Compound	Symmetry	System	Theory	Remark	Result	experiment
Ti3C2Si	P63/mmc, No. 194	-	DFT-PBEsol	-	cell length a 3.043 Å; c 17.59 Å; crystallographic density Dx 4.608 g/cm^3; average nearest-neighbour interatomic distance 2.191 Å; distance from titanium to the closest atom in its first coordination shell 2.074 Å; distance from Ti to its farthest first-shell neighbor 2.167 Å	a = 3.067, c = 17.672 Å (312 MAX phase, hexagonal, 300 K, powder XRD), density = 4520 kg/m³
W3TiS4Te4	Pm, No. 6	-	r²SCAN+D3(BJ)	-	average nearest-neighbor distance at the 2-coordinate Ti site 2.337 Å	-
GaTe	-	sheet	DFT (LDA)	-	ionization potential 5.52 eV	-
Al3P2As	P3m1, No. 156	-	DFT-PBE	-	cell volume per atom 21.7 Å³ per atom	-
CaZnO2	Cmmm, No. 65	-	TPSS	-	calculated Eg (direct) 2.065 eV	-
NbSnS2Se2	P3m1, No. 156	-	DFT-PBE	doubtful: it includes the strain energy of another functional's geometry	formation energy per atom -0.42 eV per atom	-
Ni4GePt	P-6m2, No. 187	-	SevenNet-l3i5 (machine-learned potential)	-	second-order elastic constant C11 199.6 GPa; second-order elastic constant C12 203.5 GPa; second-order elastic constant C13 80.98 GPa; second-order elastic constant C33 302.3 GPa; second-order elastic constant C44 -8.57 GPa	-
Ga4P3Sb	Amm2, No. 38	-	WC	-	frequency of the lowest Γ-point optical mode (negative values denote imaginary frequencies) 40.23 1/cm	-
Sc2VN3	P-3m1, No. 164	+2.4% [11-20] uniaxial strain	PET-OMAD-S (machine-learned potential)	-	cell volume per atom 10.2 Å³ per atom	-
NiAg3In8	C2, No. 5	+1% [001] uniaxial strain	DFT-PBEsol	-	cell volume per atom 20.8 Å³ per atom	-
Mg3Zn5O8	C2, No. 5	-	DFT-r2SCAN	-	calculated Eg (direct) 2.164 eV	-
NaInB2C2	P-3m1, No. 164	at p = 3 GPa	revTPSS	-	density of states within about 0.2 eV of the Fermi energy 0.209 states/eV per atom	-
Ag3Li3Ga2	P-6m2, No. 187	-	DFT-PBEsol	-	calculated energy band gap 0.00 eV	-
alpha-VSO5	-	ferromagnetic order	DFT-PBEsol	-	magnetic moment 0.14 μ_B/atom	-
alpha-Ge3N4	-	-	GLLB-SC	-	calculated energy band gap 3.71 eV	-
Al2TaNbO8	Pnc2, No. 30	-	DFT (LDA)	-	calculated Eg (direct) 2.908 eV	-